Computed values

Calculations on SiGe₃O₈ (#1) with PET-OMat-S (machine-learned potential) yield a volume of 16.6 Å³ per atom.
With r2SCAN, we obtain for Nb₂Ta₃V (#166) a volume of 17.9 Å³ per atom.
Calculations on Al₃GaS₂Se₄ (#8) with MACE-MPA-0 (machine-learned potential) yield a volume of 28.1 Å³ per atom.
Calculations on Ca₂Ga₄Se₃S₅ (#6) with HSE06 (remark: doubtful: it includes the strain energy of another functional's geometry) yield an energy of mixing from CaGa2S4 and CaGa2Se4 in the Cccm structure of 6.170 meV/atom.
Calculations on Ir₂RhAg (#25) with PET-OMat-S (machine-learned potential) (remark: without LO-TO splitting) yield a highest zone-center phonon of 204 cm⁻¹.
With LDA, we obtain for hcp palladium (#194) a volume of 14.3 Å³ per atom. In the lab, Pd (Fm-3m) shows a volume of 14.71 Å³/atom (diffraction).
With LDA, we obtain for Ca2IrB (R3m) a density of states within about 0.2 eV of the Fermi level of 0.576 states/eV per atom, a Drude plasma energy (mean over directions) of 3.759 eV, a Drude plasma energy (in the basal plane) of 4.248 eV, a Drude plasma energy (along c) of 2.510 eV, a resistivity times mean free path, ρλ (mean over directions) of 17.53 10⁻¹⁶ Ω m² and a resistivity times mean free path, ρλ (in the basal plane) of 14.13 10⁻¹⁶ Ω m².
Calculations on CuAu-ordered GaAlAs2 (P-4m2) with r2SCAN yield a lattice constant a of 4.014 Å, a lattice constant c of 5.665 Å, a density of 4.486 g/cm³, a mean distance to the nearest neighbour of 2.455 Å, a shortest distance from As to its first shell of neighbours of 2.453 Å and a longest distance from As to its first shell of neighbours of 2.459 Å.
Calculations on HfSeH₂ (#160) (-2.25% biaxial strain parallel to (0001)) with vdW-DF3-opt1 yield an energy relative to the unstrained cell of 12.22 meV/atom and a mean in-plane stress, positive in tension of -7.426 GPa.
With AM05, we obtain for La₂YCuO₆ (#10) a hole mass (harmonic mean over directions) of 2.391 m_e.
With TASK, we obtain for RbLaS₂ (#160) (keeping the CsLaS₂ lattice) a calculated smallest direct gap of 4.343 eV.
Calculations on VB3 (R-3m) with r2SCAN (remark: without LO-TO splitting) yield a highest zone-center phonon of 936 cm⁻¹.